First-principles data

At the GGA-PBE level, the O8PbSn3 (010) surface (No. 65) (10.4 Å slab) shows a calculated band gap of 0.28 eV.
Measurements on bulk In2S3 (I41/amd) find a band gap of 2.12 eV (powder, optical characterisation). According to HSE06@PBE, the (0001) surface of In2S3 (R-3c) (6.0 Å film) has a calculated band gap of 2.13 eV.
According to GGA-PBE, Al2As2Ga3PSb2 (No. 8) has a calculated band gap of 0.33 eV.
At the vdW-DF-cx level, HfGa2-type Al2Ti shows a calculated band gap of 0.00 eV.
Experimentally, SrSe (Fm-3m) has an optical gap of 3.73 eV (NaCl type, 300 K, absorption edge). At the GGA-PBEsol level, rock-salt SrSe (Fm-3m) shows a calculated band gap of 2.02 eV.
According to PBE+D3, Ga2AlAs3 (P3m1) has a calculated band gap of 0.48 eV.
At the HSE level, a sheet of Bi3SbSe2Te4 shows a calculated band gap of 1.16 eV.
According to HSE, a (001) slab of insoluble anhydrite (CaO4S) (14.0 Å slab) has a calculated band gap of 7.23 eV.
According to HSE06@PBE, Al3Ga2InN6 (No. 1) has a calculated band gap of 3.60 eV.
In the lab, bulk CuInS2 (chalcopyrite, I-42d) shows a band gap of 1.55 eV. At the GGA-PBE level, a (110) slab of roquesite (CuInS2) (9.7 Å slab) shows a calculated band gap of 0.67 eV.
According to GGA-PBEsol, a (0001) film of Al3La (thickness: approx. 9 Å) has a calculated band gap of 0.00 eV.
At the HSE06+D4 level, CIn2S (No. 156) shows a calculated band gap of 0.47 eV.
According to PBE0@PBE, a sheet of BaF4Sn (No. 129) (1 ML) has a calculated band gap of 5.87 eV.
According to PBE0@PBE, a sheet of Hf2S3Se (Cm) (2 layers) has a calculated band gap of 2.45 eV.
According to r²SCAN, the (010) surface of TiTaAl4 (Amm2) (5.8 Å film) has a calculated band gap of 0.00 eV.
According to GGA-PBE, Ni2RhTe4 (No. 12) has a calculated band gap of 0.00 eV.